First-principles data

intermetallic TiW2(010) surface in Cmmm, no. 65, 6.7 Å thick film by rev-vdW-DF2 → electron work function 4.78 eV
HfZrN2 (hafnium zirconium nitride) in P4/mmm, no. 123, (110) slab, 4.5 Å thick film by PBE → electron work function 2.51 eV
fluorite-type CoSi2 in Fm-3m, (111) surface, 18.6 Å film by LDA → electron work function 5.29 eV; vs expt.: CoSi2 (Fm-3m): work function = 4.77 eV (photoemission in ultrahigh vacuum)
TiIrO4 in Cmmm, (100) surface, 6.4 Å film by PBE → electron work function 5.63 eV
intermetallic WMo(001) surface in P2_1/m, no. 11, 20.5 Å thick film by PBEsol → electron work function 4.39 eV
CoAgAs2 in P-3m1, (11-20) surface, 7.6 Å film by LDA → electron work function 4.99 eV
ZnSiSb2 in P3m1, (11-20) surface, 6.5 Å film by PBE → electron work function 4.84 eV
NbO (niobium oxide) in Pm-3m, no. 221, (110) slab, 16.8 Å thick film by PBE → electron work function 3.28 eV
TiS2 (titanium sulfide) in P-3m1, no. 164, two-dimensional crystal, 4 layers thick by LDA → electron work function 6.09 eV
intermetallic ZrTi3(0001) surface in P6_3/mmc, no. 194, 4.7 Å thick film by PBEsol → electron work function 3.86 eV
OsCoSb4 (osmium cobalt antimonide) in P2/m, no. 10, (110) slab, 11.3 Å thick film by LDA → electron work function 4.84 eV
rutile-type IrO2(100) surface, 11.2 Å thick film by PBEsol → electron work function 6.06 eV
intermetallic RuIr, (110) slab, thickness ≈ 8 Å, indexed as {100} in the underlying cubic cell by PBE → electron work function 5.02 eV
hcp Zr(0001) surface, 15.4 Å thick film by SCAN → electron work function 4.32 eV; vs expt.: Zr (P63/mmc): work function = 4.21 eV (polycrystal, thermionic)
Hf2TiN3 in P-3m1, (10-10) surface, 8.2 Å film by PBE → electron work function 4.03 eV
IrCoSi2 (iridium cobalt silicide) in P2_1, no. 4, (100) slab, 9.1 Å thick film by revPBE → electron work function 4.66 eV
CoNiSi4 (cobalt nickel silicide) in Pmmn, no. 59, (100) slab, 5.6 Å thick film by PBEsol → electron work function 4.97 eV
MnNbC2 in P63/mmc, (10-10) surface, 4.9 Å film by PBEsol (remark: doubtful) → electron work function 4.66 eV
Sn2GeTeSe5, two-dimensional crystal by LDA (remark: doubtful) → electron work function 5.40 eV
intermetallic AgAl3(001) surface in C2/m, no. 12, 4.8 Å thick film by PBEsol → electron work function 4.29 eV
MoSi (molybdenum silicide) in P2_13, no. 198, (001) slab, 7.3 Å thick film by r2SCAN → electron work function 4.18 eV
NbW in Cmme, (110) surface, 9.2 Å film by PBEsol → electron work function 4.05 eV
intermetallic NiFe, (110) slab, thickness ≈ 9 Å, indexed as {100} in the underlying cubic cell by PBE → electron work function 4.54 eV
intermetallic AgCu2Sn(11-20) surface in P-6m2, no. 187, 4.1 Å thick film by r2SCAN (remark: doubtful) → electron work function 4.31 eV
W3Mo2 in Fmmm, (010) surface, 8.9 Å film by optB88-vdW → electron work function 5.03 eV
AlB2-type TiB2(11-20) surface, 10.6 Å thick film by PBE → electron work function 4.70 eV; vs expt.: TiB2 (P6/mmm): work function = 4.1 eV (298 K)
orthorhombic NiGe in Pnma, (010) surface, 3.5 Å film by LDA → electron work function 5.02 eV
TiGeSi in C2/c, (010) surface, 16.7 Å film by LDA → electron work function 4.79 eV
intermetallic AgCuAl3(11-20) surface in P3m1, no. 156, 4.2 Å thick film by PBEsol → electron work function 4.47 eV
intermetallic CuSn4(110) surface in Ccce, no. 68, 11.1 Å thick film by PBEsol → electron work function 4.21 eV
CoCuGaAs (cobalt copper gallium arsenide) in Pmn2_1, no. 31, (010) slab, 5.8 Å thick film by PBEsol → electron work function 4.52 eV
TaNb2CN2(010) surface in Immm, no. 71, 4.4 Å thick film by r2SCAN+rVV10 → electron work function 3.15 eV